Calculated properties

Experimentally, HgSe (F-43m) has a volume of 27.98 Å³/atom (diffraction). Calculations on zinc-blende HgSe (F-43m) with HSE06 yield a volume of 29.5 Å³/atom.
As measured, TiAg (P4/mmm) has a volume of 17.17 Å³/atom (diffraction). Calculations on γ-CuTi-type TiAg with PBE+D3 yield a volume of 16.6 Å³/atom.
In experiments on HfCo2 (Fd-3m), the volume is 13.68 Å³/atom (diffraction). Calculations on C15 HfCo2 with HSEsol yield a volume of 14.3 Å³/atom.
Calculations on LaFe4Sb12 (Im-3, #204) with AM05 yield a volume of 21.7 Å³/atom.
With PET-OMat (a learned potential that was trained on PBE), at its own relaxed structure and not DFT's, we obtain for Ni2TiIn (Fm-3m) a volume of 14.3 Å³/atom.
In the lab, Cu2MnAl (Fm-3m) shows a volume of 13.17 Å³/atom (diffraction). Calculations on Cu2MnAl Heusler alloy (Fm-3m, #225) with r2SCAN yield a volume of 12.9 Å³/atom.
With PBE0, we obtain for C14 Laves phase NbFe2 (P63/mmc, #194) a volume of 14.3 Å³/atom.
When K2Hg(CN)4 (Fd-3m) is measured, the volume is 23.61 Å³/atom (diffraction). With BLYP, we obtain for cyanospinel potassium tetracyanomercurate a volume of 26.1 Å³/atom.
Experimentally, Ba3V4O13 (C2/c) has a volume of 16.68 Å³/atom (diffraction). Calculations on Ba3V4O13 (C2/c, #15) with PBE+U (remark: it relaxed far from the starting structure) yield a volume of 17.6 Å³/atom.
Experimentally, KYbSiS4 (P21) has a volume of 24.10 Å³/atom (298 K, diffraction). With LAK, we obtain for KYbSiS4 (P21, #4) a volume of 24.8 Å³/atom.
In the lab, MnGeO3 (Pbca) shows a volume of 12.07 Å³/atom (diffraction). With LAK, we obtain for orthopyroxene-type manganese metagermanate a volume of 12.6 Å³/atom.
Experimentally, YMnO3 (P63cm) has a volume of 12.37 Å³/atom (180 K, diffraction). Calculations on YMnO3 (P63cm) with vdW-DF2 yield a volume of 13.2 Å³/atom.
In the lab, GdAgGe (P-62m) shows a volume of 20.92 Å³/atom (diffraction). Calculations on GdAgGe (P-62m, #189) with PBEsol yield a volume of 20.3 Å³/atom.
In the lab, PbO (P4/nmm) shows a volume of 19.88 Å³/atom (300 K, diffraction). With PBE+D3, we obtain for lead(II) oxide (P4/nmm, #129) a volume of 20.3 Å³/atom.
Calculations on Cr2GaC (P63/mmc) with HSE06 yield a volume of 12.5 Å³/atom.
Experiment gives ZrRu (Pm-3m) a volume of 17.16 Å³/atom (diffraction). With rev-vdW-DF2, we obtain for CsCl-type ZrRu a volume of 17.2 Å³/atom.
With r²SCAN+D3, we obtain for ZnSc2S4 (Fd-3m, #227) a volume of 20.3 Å³/atom.
Measurements on TiH2 (Fm-3m) find a volume of 7.25 Å³/atom (diffraction). Calculations on delta-titanium hydride (Fm-3m, #225) with r2SCAN yield a volume of 7.1 Å³/atom.
In the lab, Zr2Ni (I4/mcm) shows a volume of 18.47 Å³/atom (diffraction). Calculations on C16 Zr2Ni (I4/mcm, #140) with revTPSS yield a volume of 17.9 Å³/atom.
Experiment gives YbCl2 (Pbca) a volume of 25.61 Å³/atom (diffraction). With MS2, we obtain for ytterbium(II) chloride (Pbca, #61) a volume of 24.5 Å³/atom.
In the lab, Al (Fm-3m) shows a volume of 16.41 Å³/atom (diffraction). With r²SCAN+D4, we obtain for fcc aluminum a volume of 15.7 Å³/atom.
With PET-MAD (a learned potential that was trained on r²SCAN), at its own relaxed structure and not DFT's, we obtain for lutetium monosilicide (Cmcm, #63) a volume of 19.7 Å³/atom.
When MgS (Fm-3m) is measured, the volume is 17.61 Å³/atom (diffraction). With PET-MAD (a learned potential that was trained on r²SCAN), at its own relaxed structure and not DFT's, we obtain for rocksalt magnesium sulfide (Fm-3m, #225) a volume of 17.6 Å³/atom.
In the lab, Mo3Ga (Pm-3n) shows a volume of 15.05 Å³/atom (45 K, diffraction). Calculations on A15 Mo3Ga (Pm-3n) with BLYP yield a volume of 15.9 Å³/atom.
Experimentally, ZnSnAs2 (I-42d) has a volume of 25.04 Å³/atom (diffraction). Calculations on chalcopyrite zinc tin arsenide with SCAN yield a volume of 25.1 Å³/atom.
When CoTiO3 (R-3) is measured, the volume is 10.27 Å³/atom (diffraction). With r²SCAN+D4, we obtain for ilmenite-type cobalt titanate a volume of 10.1 Å³/atom.
Experiment gives K2Au2SnS4 (P-1) a volume of 26.85 Å³/atom (diffraction). With PBE, we obtain for K2Au2SnS4 (P-1, #2) a volume of 29.5 Å³/atom.
In experiments on PtPb (P63/mmc), the volume is 21.49 Å³/atom (diffraction). Calculations on NiAs-type PtPb with r²SCAN-L yield a volume of 23.1 Å³/atom.
In the lab, SmPd2Al3 (P6/mmm) shows a volume of 17.76 Å³/atom (diffraction). Calculations on SmPd2Al3 (P6/mmm) with OFR2 yield a volume of 17.5 Å³/atom.
In experiments on K2S (Fm-3m), the volume is 33.65 Å³/atom (diffraction). With r²SCAN0, we obtain for potassium sulfide (Fm-3m, #225) a volume of 33.7 Å³/atom.
Experimentally, GaBr3 (P21/c) has a volume of 32.76 Å³/atom (diffraction). With BEEF-vdW, we obtain for gallium tribromide (P21/c, #14) a volume of 38.7 Å³/atom.
As measured, Na2S2 (R-3m) has a volume of 26.23 Å³/atom (diffraction). With revPBE+D3, we obtain for beta-Na2S2 (P63/mmc) a volume of 20.8 Å³/atom.